Simulation summary

We ran HSE06 on tetragonal cobalt dibromide (#122) and found that its computed smallest direct gap is 4.07 eV. In experiments on CoBr2 (P-3m1), the band gap is 3.0 eV (film, 1 layer, scanning tunnelling spectroscopy). When monoclinic TaSiN3 (#7) is calculated with r²SCAN, the computed smallest direct gap is 1.94 eV. When Al2V2BO8 (P21) is calculated with HSE06, the computed smallest direct gap is 1.67 eV, the density is 4.25 g/cc and the energy relative to the most stable decomposition products is 50 meV/atom. When monoclinic OsAlO4 (#14) is calculated with HSE06, the computed smallest direct gap is 1.80 eV.